{"formula": "AlBN2", "sg": "Imm2", "xc": "HSE06 hybrid DFT", "calculated E_gap [eV]": 3.62}
{"formula": "tetragonal potassium niobate", "case": "+1.6% [100] uniaxial strain", "xc": "HSE06 hybrid DFT", "calculated E_gap [eV]": 2.85}
{"formula": "platinum palladium silicide (PtPdSi)", "sg": "F-43m", "case": "+3% strain along the [001] axis, no transverse cell relaxation", "xc": "DFT (PBE)", "calculated E_gap [eV]": 0.00}
{"formula": "GeSnO4", "sg": "P63mc", "xc": "DFT (PBEsol)", "calculated E_gap [eV]": 2.03}
{"formula": "Mo2GaC MAX phase", "xc": "DFT-LDA", "calculated E_gap [eV]": 0.00, "observed": "band gap = 0 eV (a metal, no gap)"}
{"formula": "Ti2TaNi2PdGe3", "sg": "Amm2", "xc": "DFT (PBE)", "calculated E_gap [eV]": 0.00}
{"formula": "edgarbaileyite (Hg6Si2O7)", "xc": "HSE06@PBE", "calculated E_gap [eV]": 2.08}
{"formula": "indium gallium selenide (InGaSe3)", "case": "atomically thin sheet, uniaxial strain εyy = +1%, y in-plane and ⊥ shortest lattice vector", "xc": "DFT-LDA", "calculated E_gap [eV]": 0.24}
{"formula": "Ti2CN", "sg": "P3m1", "case": "+2.4% uniaxial strain along [0001]", "xc": "SCAN", "calculated E_gap [eV]": 0.00}
{"formula": "Lu2Bi2AsCl", "sg": "P3m1", "case": "external pressure of 1 GPa", "xc": "PBE+D3(BJ)", "calculated E_gap [eV]": 0.00}
{"formula": "lutetium lead oxide (Lu2Pb2O7)", "sg": "Fd-3m", "xc": "PW91", "calculated E_gap [eV]": 1.04}
{"formula": "double perovskite MgBa2TeO6", "xc": "LAK", "calculated E_gap [eV]": 2.97}
{"formula": "Mg3GeO4", "sg": "C2/m", "xc": "HSE06@PBE", "calculated E_gap [eV]": 2.78}
{"formula": "indium antimonide", "sg": "P6_3mc", "case": "constrained to the GaSb lattice", "xc": "PBE0", "calculated E_gap [eV]": 1.70, "observed": "unstrained InSb (zincblende, F-43m): band gap = 0.18 eV (298 K)"}
{"formula": "CuAu-I ordered InGaAs2", "sg": "P-4m2", "xc": "PBE0", "calculated E_gap [eV]": 1.15, "observed": "Ga0.5In0.5As (alloy): band gap = 0.8 eV (polycrystal, 100 K, direct, n = 5e16 to 2.5e18 cm-3, photoconductivity)"}
{"formula": "barium titanium tin oxide (Ba2TiSnO6)", "sg": "Amm2", "case": "constrained to the Pb2TiSnO6 lattice", "xc": "LAK", "calculated E_gap [eV]": 3.03}